When hexagonal MoWS2Se2 (space group P-6m2) is calculated with vdW-DF (remark: without LO-TO splitting), the maximum zone-center phonon frequency (no LO-TO splitting) is 424 1/cm.
When hexagonal NbP (space group P-6m2) is calculated with PET-OMAD-S (machine-learned potential) (remark: without LO-TO splitting), the maximum zone-center phonon frequency (no LO-TO splitting) is 364 1/cm. Measurements on NbP (I41md) find a highest zone-centre phonon of 391 cm⁻¹ (single crystal, Raman at room temperature).
We ran GGA-PBE on hexagonal diamond Si (-1% (10-10) biaxial strain) (remark: without LO-TO splitting) and found that its maximum zone-center phonon frequency (no LO-TO splitting) is 508 1/cm. When unstrained Si (4-layer polytype, P63/mmc) is measured, the highest zone-centre phonon is 516 cm⁻¹ (powder, Raman at room temperature).
When tetragonal Li2KPS4 (space group I-42m) is calculated with GGA-PBE (remark: without LO-TO splitting), the maximum zone-center phonon frequency (no LO-TO splitting) is 519 1/cm.
When trigonal GeSi3 (space group P3m1) (+2% (10-10) biaxial strain) is calculated with GFN1-xTB (tight binding) (remark: without LO-TO splitting), the maximum zone-center phonon frequency (no LO-TO splitting) is 429 1/cm. As measured, Si0.75Ge0.25 (diamond-type random alloy, Fd-3m) has a highest zone-centre phonon of 502 cm⁻¹ (film, 300 K, Raman scattering).
When cubic Ni2VSi (space group Fm-3m) is calculated with SevenNet-l3i5 (machine-learned potential) (remark: without LO-TO splitting), the maximum zone-center phonon frequency (no LO-TO splitting) is 266 1/cm.
When beta-quartz SiO2 (+1.6% biaxial strain in (0001), no Poisson relaxation) is calculated with GGA-PBEsol (remark: without LO-TO splitting), the maximum zone-center phonon frequency (no LO-TO splitting) is 1143 1/cm. As measured, unstrained SiO2 (P42/mnm) has a highest zone-centre phonon of 966.2 cm⁻¹ (Raman).
We ran PET-OMat-S (machine-learned potential) on rhombohedral CdPbSSe (space group R3m) (remark: without LO-TO splitting) and found that its maximum zone-center phonon frequency (no LO-TO splitting) is 217 1/cm.
We ran GGA-PBE on rhombohedral TiSrO3 (space group R3m) (+1.5% (11-20) biaxial strain) (remark: doubtful: the cells may differ in a second way, such as a distortion that only some of them made, so their differences needn't come from the stated change; without LO-TO splitting) and found that its maximum zone-center phonon frequency (no LO-TO splitting) is 548 1/cm. As measured, unstrained TiSrO3 (cubic perovskite, Pm-3m) has a highest zone-centre phonon of 546.1 cm⁻¹ (single crystal, 300 K, FTIR reflectivity).
When tetragonal GaKF4 (space group I-4m2) is calculated with PET-MAD-S 1.6+D3(BJ) (machine-learned potential) (remark: without LO-TO splitting), the maximum zone-center phonon frequency (no LO-TO splitting) is 629 1/cm.
When a sheet of Ga2TeSe (+3% biaxial strain in its plane) is calculated with MACE-MPA-0 (machine-learned potential) (remark: without LO-TO splitting), the maximum zone-center phonon frequency (no LO-TO splitting) is 249 1/cm.
We ran PET-OMAD-S (machine-learned potential) on monoclinic VTaS5 (space group Pm) (remark: without LO-TO splitting) and found that its maximum zone-center phonon frequency (no LO-TO splitting) is 421 1/cm.
When orthorhombic TiSi (space group Cmmm) is calculated with r²SCAN (remark: without LO-TO splitting), the maximum zone-center phonon frequency (no LO-TO splitting) is 367 1/cm.
When hexagonal Co2OS (space group P-6m2) (pressurized to 2.5 GPa) is calculated with BLYP (remark: without LO-TO splitting), the maximum zone-center phonon frequency (no LO-TO splitting) is 382 1/cm.
We ran MACE-MPA-0+D3(BJ) (machine-learned potential) on rhombohedral Al2TeSe (space group R3m) (remark: without LO-TO splitting) and found that its maximum zone-center phonon frequency (no LO-TO splitting) is 402 1/cm.
When fluorite-type CoSi2 (under uniaxial strain of +2.4% in the [111] direction) is calculated with GGA-PBEsol (remark: without LO-TO splitting), the maximum zone-center phonon frequency (no LO-TO splitting) is 343 1/cm.